Simulation summary

In<sub>2</sub>O(PO<sub>4</sub>) (P-1, triclinic) | r2SCAN+rVV10 | volume: 12.3 Å³ per atom [experiment: volume 12.28 Å³/atom (diffraction)]
strontium cyanamide (I4/mcm, tetragonal) | r2SCAN | volume: 14.0 Å³ per atom [experiment: SrCN2 (R-3m): volume 17.12 Å³/atom (293 K, diffraction)]
UNiC<sub>2</sub> (P4/nmm, tetragonal) | r2SCAN | volume: 11.2 Å³ per atom
BaGa<sub>2</sub>SiTe<sub>6</sub> (C2/c, monoclinic), no spin | r2SCAN+rVV10 | volume: 35.1 Å³ per atom
CsCaBiF<sub>6</sub> (P2<sub>1</sub>/m, monoclinic) | PBE | volume: 17.8 Å³ per atom
Tl2AgSeBr (Pnma) | HSE06+D3 | volume: 28.7 Å³ per atom
LiBeN (P4/nmm, tetragonal) | r2SCAN | volume: 7.2 Å³ per atom [experiment: LiBeN (P21/c): volume 8.58 Å³/atom (diffraction)]
Hg2PtCl7 (#2) | r2SCAN+rVV10 | volume: 25.3 Å³ per atom
cubic perovskite cesium lead fluoride | r2SCAN | volume: 22.6 Å³ per atom [experiment: volume 22.12 Å³/atom (diffraction)]
BeCN<sub>2</sub> (Cmc2<sub>1</sub>, orthorhombic) | r2SCAN+rVV10 | volume: 7.5 Å³ per atom
Ca3Mg5Cu2P6 (P3m1) | r2SCAN+rVV10 | volume: 19.4 Å³ per atom
lanthanum silver oxysulfide (P4/nmm, tetragonal) | r2SCAN+rVV10 | volume: 18.5 Å³ per atom [experiment: volume 18.53 Å³/atom (diffraction)]
Cd4Al6O12S (I-43m) | r2SCAN | volume: 15.0 Å³ per atom
UNi<sub>2</sub>Si<sub>2</sub> (I4/mmm, tetragonal) | r2SCAN | volume: 14.9 Å³ per atom [experiment: volume 15.01 Å³/atom (diffraction)]
CaSiO3 (I4/mcm) | r2SCAN | volume: 9.1 Å³ per atom [experiment: CaSiO3 (P-1): volume 12.56 Å³/atom (diffraction)]
RbTe<sub>2</sub>O<sub>4</sub>Cl (P4/mmm, tetragonal) | r2SCAN+rVV10 | volume: 16.9 Å³ per atom
YZrSi<sub>2</sub> (Pmmn, orthorhombic) | r2SCAN | volume: 19.6 Å³ per atom
Pb<sub>2</sub>SnClF<sub>5</sub> (P4mm, tetragonal) | HSE06+D3 | volume: 17.2 Å³ per atom
SrWS4 (I-42m) | r2SCAN+rVV10 | volume: 27.6 Å³ per atom
Sc2Co3Si5 (C2/c) | r2SCAN | volume: 13.6 Å³ per atom
NaCaVO<sub>4</sub> (Cmcm, orthorhombic) | r2SCAN | volume: 13.8 Å³ per atom [experiment: volume 13.80 Å³/atom (diffraction)]
NpTe2 (Immm) | r2SCAN | volume: 32.0 Å³ per atom
CaRhSi3 (I4mm) | r2SCAN | volume: 17.1 Å³ per atom
BaSrPt<sub>4</sub> (F-43m, cubic) | PBE | volume: 21.0 Å³ per atom